rhombohedral boron carbide / HSE06 / bulk modulus B_0 240 GPa [observed: bulk modulus 247 GPa]
beta-sodium disulfide / LAK / formation energy -1.04 eV/atom [observed: formation enthalpy -398 kJ/mol, or -1.03 eV/atom (powder, 298.15 K, experimental value quoted from the National Bureau of Standards tables)]
tetragonal cesium superoxide / r²SCAN+D3 / local spin moment on O 0.31 μ_B
full-Heusler Ni₂ZrSn / LDA / cell volume per atom 14.7 Å³/atom [observed: volume 15.45 Å³/atom (diffraction)]
matlockite-type lead fluorobromide / HSEsol / formation energy -1.72 eV/atom
orthorhombic calcium zirconate (space group Pnma) / B3LYP / bulk modulus B_0 158 GPa [observed: bulk modulus 154 GPa (GdFeO3-type perovskite, isothermal, from high-pressure compression)]
L12 LuPd₃ / rev-vdW-DF2 / length of lattice vector a 4.054 Å [observed: a = 4.036 Å (diffraction)]
bismuthinite (bismuth sulfide) (space group Pnma) / r²SCAN (remark: of the electrons alone, at long wavelengths) / n 3.31 / refractive index anisotropy (Δn) 0.644
PbFCl-type lanthanum oxychloride / r²SCAN+D3 / formation energy -3.57 eV/atom [observed: formation enthalpy -993.7 kJ/mol (powder, 298 K)]
antifluorite sodium telluride / vdW-DF3-opt2 / length of lattice vector a 7.253 Å [observed: a = 7.329 Å (antifluorite)]
K₂Sn₂S₅ (space group C2/c) / vdW-DF2 / formation energy -0.85 eV/atom
α-silver gallium oxide (space group R3̄m) / r²SCANh / length of lattice vector a 2.977 Å / c-axis lattice parameter 18.568 Å [observed: a = 2.989, c = 18.534 Å (3-layer polytype, powder)]
SrHfO3 (space group Pnma) / BLYP / formation energy -3.49 eV/atom [observed: formation enthalpy -1784 kJ/mol (298 K, Kubaschewski's thermochemical tables)]
perovskite neodymium gallate / r²SCAN0 (remark: 4f levels left out) / calculated band gap 7.13 eV [observed: band gap 3.8 eV (single crystal)]
orthorhombic BaI2 (space group Pnma) / B3LYP / formation energy -2.07 eV/atom [observed: formation enthalpy -144 kcal/mol (PbCl2 type, 298 K)]
antimony trioxide (space group Fd3̄m) / rev-vdW-DF2 / cell volume per atom 17.5 Å³/atom [observed: volume 17.10 Å³/atom (diffraction)]
CdCl2-type NiI2 (space group R-3m) / PBE+U / static dielectric constant κ 6.8 [observed: static permittivity 6.2 (along c, infrared reflectivity)]
antimony selenoiodide (space group Pnma) / BLYP (remark: it relaxed far from the starting structure) / calculated smallest direct band-gap energy E_g,dir 1.46 eV
haydeeite (Cu₃Mg(OH)₆Cl₂) / rev-vdW-DF2 / cell volume per atom 10.8 Å³/atom [observed: volume 10.88 Å³/atom (293 K, diffraction)]
dicalcium nitride (space group R3̄m) / SCAN, Reuss's bound, as under hydrostatic pressure / bulk modulus B_0 34 GPa [observed: bulk modulus 45 GPa (synchrotron powder XRD in a diamond-anvil cell at room temperature)]
Tl₃TaS₄ (space group I4̄3m) / r²SCAN+D4 / length of lattice vector a 7.754 Å [observed: a = 7.67 Å (diffraction)]
Pd2HfIn (space group Fm-3m) / vdW-DF2 / net magnetization 0.00 μ_B/atom
B1 lead sulfide / LDA / ω_TO(Γ) 77.6 cm^-1 [observed: zone-centre TO phonon 67 cm⁻¹ (NaCl type, 77 K)]
Cr3Si-type trimolybdenum silicide / optB88-vdW / cell volume per atom 14.8 Å³/atom [observed: volume 14.64 Å³/atom (diffraction)]
scheelite strontium tungstate (space group I4₁/a) / PET-OMat, harmonic, on a structure that the potential relaxed and DFT didn't (remark: without LO-TO splitting) / ω_max(Γ) 861 cm^-1 [observed: highest zone-centre phonon 921 cm⁻¹ (room-temperature Raman scattering)]
A7 antimony / PBEsol / effective isotropic shear modulus μ 31.2 GPa / isotropic modulus of elasticity E 76.1 GPa / orientation-averaged Poisson's ratio 0.220 / elastic stiffness constant C11 105 GPa / elastic stiffness constant C12 25.4 GPa / elastic stiffness constant C13 27.8 GPa [observed: shear modulus 19.61 GPa (polycrystal, 298 K), Young's modulus 77.9 GPa (as-cast), Poisson's ratio 0.33 (rhombohedral, polycrystal, derived from measured elastic moduli), C11 101 GPa (trigonal, single crystal, 298 K), C12 34.5 GPa (single crystal, 295 K), C13 27 GPa (trigonal, single crystal, 298 K)]
CaTa4O11 (space group P6322) / r²SCANh / cell volume per atom 12.8 Å³/atom [observed: volume 12.81 Å³/atom (diffraction)]
kyawthuite (BiSbO4) (space group C2/c) / SCAN (remark: without LO-TO splitting) / ω_max(Γ) 768 cm^-1 [observed: highest zone-centre phonon 783 cm⁻¹ (powder, Raman)]
rocksalt ytterbium monoselenide / BEEF-vdW / effective isotropic shear modulus μ 35.3 GPa / isotropic modulus of elasticity E 83.0 GPa / orientation-averaged Poisson's ratio 0.175 / elastic stiffness constant C11 111 GPa / elastic stiffness constant C12 8.2 GPa / elastic stiffness constant C13 8.2 GPa
Ag₂In₂GeSe₆ (space group Cc) / r²SCAN+rVV10 / cell volume per atom 26.1 Å³/atom [observed: volume 25.76 Å³/atom (diffraction)]
trigonal strontium digermanide / LAK / length of lattice vector a 4.164 Å / c-axis lattice parameter 5.293 Å [observed: a = 4.104, c = 5.165 Å (experimental value quoted from Evers et al.)]
Nb3Se5Cl7 (space group P21/m), on the r2SCAN+rVV10 structure / evGW0 / calculated smallest direct band-gap energy E_g,dir 2.49 eV [observed: band gap 1.49 eV (monoclinic, 300 K)]